Within GFN1-xTB (tight binding), wurtzite boron phosphide (uniaxial [11$\bar{2}$0] strain of +1.5%) is found to have a volume per atom of 12.1 Å³ per atom. Measurements on unstrained BP (F-43m) find a volume of 11.77 Å³/atom (diffraction).
Within PBE+U, CaCr$_3$Co$_4$O$_{12}$ in Im$\bar{3}$, No. 204 is found to have a maximum local spin moment of 3.010 μB.
Within PET-OMat-S (machine-learned potential), Zr3W3Al2C4 in P-3m1 is found to have a heat of formation of -0.43 eV atom⁻¹.
GaAl$_2$BAs$_4$ in Pmm2, No. 25 was studied in DFT (PBEsol) (remark: without LO-TO splitting), where its highest Γ-point phonon frequency equals 572 1/cm.
Within r2SCAN meta-GGA, TaNb4VN6 in P-6 (+2% uniaxial strain along [1-100]) is found to have a calculated bandgap of 0.00 eV.
Within DFT-LDA, cuprite-type Ag2O in Pn-3m is found to have a volume per atom of 16.6 Å³ per atom. In experiments on Ag2O (Pn-3m), the volume is 17.98 Å³/atom (diffraction).
Within DFT (PBE), aluminum nitride is found to have a calculated smallest direct gap of 4.056 eV. As measured, it has a band gap of 6.2 eV (wurtzite, 298 K).
titanium orthosilicate in Cmmm, No. 65 was studied in DFT (PBE), where its calculated bandgap equals 1.07 eV.
Within PET-OMat-S (machine-learned potential), HfMoN$_2$ in P$\bar{6}$m2, No. 187 is found to have a shear modulus (VRH average) of 182.4 GPa, a VRH Young's modulus of 454.7 GPa, an elastic constant C$_{11}$ of 519.0 GPa, an elastic constant C$_{12}$ of 161.0 GPa, an elastic constant C$_{13}$ of 175.0 GPa and an elastic constant C$_{33}$ of 645.4 GPa.
Within rev-vdW-DF2, PbSnBr$_4$ in R$\bar{3}$m, No. 166 (remark: doubtful) is found to have a directional harmonic mean hole mass ⟨1/m$_h$*⟩⁻¹ of 2.934 m_e.
Within DFT (PBE), LaYNi$_8$B$_2$ in P6/mmm, No. 191 is found to have a lattice parameter a of 5.015 Å and a unit cell dimension c of 7.001 Å.
ScInYN$_3$ in P$\bar{3}$m1, No. 164 (-0.75% equibiaxial strain in (0001)) was studied in DFT (PBE), where its ε$_⊥$ (normal to the (0001) plane) equals 0.375 %.